| formula | space group | system | experiment | method | remark | result |
|---|---|---|---|---|---|---|
| HfTiSiGe | P21/m | +1.6% biaxial strain in the (001) plane | - | DFT (PBEsol) | - | volume 16.4 Å³/atom |
| tetragonal Ir2NpSi2 | P4/nmm | - | - | r2SCAN meta-GGA | not the ground state | net moment 0.73 μB/atom |
| Mg3SSeTe | Imm2 | - | - | DFT (PBEsol) | doubtful | hole mass (harmonic mean over directions) 0.703 m_e |
| tetragonal Sn2Pt2Y | I4/mmm | - | - | WC | - | calculated band gap 0.00 eV |
| rhombohedral Y5P4Sb | R-3m | biaxially strained by -4.5% in the (10-10) plane | - | r2SCAN meta-GGA | - | volume 22.7 Å³/atom |
| tetragonal Ag2Au5V | I4/mmm | - | - | r2SCAN+rVV10 | - | volume 16.9 Å³/atom |
| orthorhombic-I HfO2 | Pbca | +1% uniaxial strain along [100] | HfO2 (Pbca): a = 5.06, b = 10.017, c = 5.228 Å (diffraction, on the paper's own axes); unstrained HfO2 (phase not stated): density 10.2 g/cm³ | r2SCAN meta-GGA | - | lattice constant a 5.090 Å; lattice constant b 9.943 Å; lattice constant c 5.196 Å; density 10.63 g/cm³; mean distance to the nearest neighbour 2.070 Å; shortest distance from Hf to its first shell of neighbours 2.035 Å |
| Ga2B5As2Sb5 | R3m | - | - | PET-OMat-S (machine-learned potential) | - | lowest optical phonon at the zone centre (negative if imaginary) 31.20 cm⁻¹ |